Simulation summary

Formula & Symmetry & Case & Method & Remark & Result & observed \\
\hline
AgBa$_{8}$P$_{5}$ & I-4, tetragonal & temperature: 300 & Boltzmann equation in PET-MAD, on a structure that the potential relaxed and DFT didn't & - & share of the lattice thermal conductivity that is tunnelling between modes at 300 K by the Boltzmann equation in a learned potential 14 %; share of the heat-carrying phonons' scattering that is by four-phonon collisions at 300 K by the Boltzmann equation in a learned potential 7 %; free path beyond which half of the heat is carried at 300 K by the Boltzmann equation in a learned potential 26.3 nm & - \\
Ga$_{2}$Mo$_{2}$C & P-3m1, trigonal & - & r²SCAN & - & volume 14 Å³/atom & - \\
Cd$_{2}$P$_{3}$I & C2/c, monoclinic & - & r²SCAN, of the electrons alone, at long wavelengths & - & birefringence 0.021; refractive index 3.043 & - \\
CuKO & I4/mmm, tetragonal & - & r²SCAN & - & volume 20 Å³/atom & volume 19.82 Å³/atom (diffraction) \\
Ti$_{2}$NaN$_{3}$ & Cmc2$_{1}$, orthorhombic & - & r²SCAN+rVV10 & - & formation energy -1.5 eV/atom & - \\
lithium metasilicate & Cmc2$_{1}$, orthorhombic & - & r²SCAN+rVV10 & - & calculated least direct gap 6.36 eV & - \\
CrLi$_{3}$F$_{4}$ & P4/mmm, tetragonal & - & r²SCAN+U & - & density 2.66 g/cm³; energy above competing phases 339 meV/atom; states at Fermi level 0.13 per eV per atom & - \\
MoO$_{2}$S & Amm2, orthorhombic & - & r²SCAN+D4 & - & formation energy -1.4 eV/atom & - \\
ordered Rb$_{0.5}$K$_{0.5}$Au & R-3m, rhombohedral & - & r²SCAN & - & volume 39 Å³/atom & - \\
titanium oxyfluoride & P4/mmm, tetragonal & - & vdW-DF3-opt2 & - & volume 14 Å³/atom & - \\
C2Cl6 & R-3 & - & HSE06 & - & calculated band gap 6.1 eV & - \\
C15 Bi$_{2}$K & - & - & r²SCAN+rVV10 & - & volume 35 Å³/atom & - \\
Y$_{5}$Si$_{3}$ & P6$_{3}$/mcm, hexagonal & - & PBE & - & net magnetic moment 0.0 μB/atom & - \\
W$_{2}$La$_{3}$Li$_{3}$O$_{12}$ & P1, triclinic & - & r²SCAN, of the electrons alone, at long wavelengths & - & refractive index 2.089; birefringence 0.053 & - \\
AuMg$_{2}$Li & F-43m, cubic & - & r²SCAN, from the optical spectrum & - & plasma energy of the free electrons 7.59 eV & - \\
1T-hafnium disulfide & - & - & r²SCAN+rVV10 & - & static dielectric constant 25 & static permittivity 23.1 (CdI2 type, in the basal plane, 298 K, infrared reflectance) \\
In$_{3}$CuI$_{4}$ & I-43m, cubic & - & r²SCAN+rVV10 & - & lowest optical vibration -5 cm⁻¹; highest vibration at Γ, with the longitudinal shift 115 cm⁻¹ & - \\
BaSm2NiO5 & Immm & - & r²SCAN & 4f moments left out & largest atomic moment 1.55 μB; magnetisation 0.00 T; lead of parallel spins over the best other order -82 meV per magnetic atom & - \\
Mg5Rh6Sb6 & Im-3m & - & a learned potential, Reuss's bound at 300 K, on a structure that the potential relaxed and DFT didn't & - & Reuss bulk modulus at 300 K by a learned potential 99.2 GPa & - \\
Th2Os3Al9 & Cmcm & - & r²SCAN & - & volume 17 Å³/atom & - \\
CuBe2BS4 & I-42m & - & HSE06 & - & calculated least direct gap 3.50 eV & - \\
LaTl$_{2}$ICl$_{4}$ & P4/mmm, tetragonal & - & PBEsol & - & electronic permittivity 5.04; lowest optical vibration at Γ 15 cm⁻¹; highest vibration at Γ, with the longitudinal shift 240 cm⁻¹ & - \\
Pb5Ti6O15(SeO3)2 & R-3m & - & r²SCAN & - & net magnetic moment 0.0 μB/atom & - \\
lead bromide & P-3m1, trigonal & - & r²SCAN, averaged at 300 K & - & mean hole mass 0.95 mₑ & - \\
ZnBaSb$_{2}$ & P2$_{1}$/m, monoclinic & - & r²SCAN+rVV10 & only rough, in a semimetal & ratio of the second-greatest to the greatest of the three principal plasma energies 0.83 & - \\
InCsBr$_{2}$ & P4/mmm, tetragonal & - & vdW-DF-cx & - & formation energy -1.2 eV/atom & - \\
europium ditelluride & P4/nmm, tetragonal & - & r²SCAN+rVV10, at 300 K with vibrations & - & volume at 300 K with vibrations by r2SCAN 31.44 Å³ per atom & - \\
Cr$_{2}$TbKO$_{8}$ & P2$_{1}$2$_{1}$2$_{1}$, orthorhombic & - & r²SCAN, for one domain at 0 K & - & size of the longitudinal piezoelectric coefficient d along c 0.0 pC/N & - \\
lithium dihydrogen phosphate & Pna2$_{1}$, orthorhombic & - & r²SCAN & - & hydrostatic piezoelectric coefficient 5.0 pC/N; least principal strain coefficient in a field along the polar axis 0.5 pC/N; largest piezoelectric shear coefficient 7.6 pC/N; largest coupling of a shear thickness vibration 3.3 % & - \\
CsNb3Sn5 & P6/mmm & - & r²SCAN & - & formation energy -0.1 eV/atom & - \\
Pt$_{4}$SiH$_{2}$ & P4/mmm, tetragonal & element: H, at: M & a learned potential, harmonic, on a structure that the potential relaxed and DFT didn't & - & lowest optical phonon at Γ (negative if imaginary) by a learned potential 73 cm⁻¹; highest phonon at Γ without the LO shift by a learned potential 764 cm⁻¹; lowest phonon among the waves that double the cell (negative if imaginary) by a learned potential 13 cm⁻¹; most imaginary phonon (negative, or 0 if there is none) by a learned potential 0 cm⁻¹; top of the phonon spectrum by a learned potential 770 cm⁻¹; mean phonon frequency by a learned potential 290 cm⁻¹ & - \\
Nb$_{2}$O$_{3}$BrCl$_{3}$ & Pna2$_{1}$, orthorhombic & - & HSE06 & - & calculated band gap 3.3 eV & - \\